First-principles data

* ZrGeO4 (Cmmm, No. 65): GW (G0W0@PBE) computed direct band gap 3.021 eV
* Cu2CsCl3 (Cmcm, No. 63): GLLB-SC computed direct band gap 4.703 eV; vs lab value: Cu2CsCl3 (Cmcm): optical gap = 4.33 eV (film, 90 K, optical absorption)
* SnCdO2 (P4mm, No. 99), at 1 GPa: PBEsol+D3 computed direct band gap 0.974 eV
* PtSe2, atomically thin sheet, +0.5% uniaxial strain in its plane, at right angles to a shortest lattice vector: LDA (VWN) computed direct band gap 1.509 eV